How well do first-principles methods describe LiSbF6 (R-3)?

Lattice constant a. Calculations give 5.177 Å with PBEsol. Measurements give 5.18 Å (single crystal, single-crystal XRD).

Lattice constant c. Calculations give 13.62 Å with r2SCAN and 5.617 Å with PBEsol. Experiment gives 13.6 Å (rhombohedral, single crystal, single-crystal X-ray diffraction).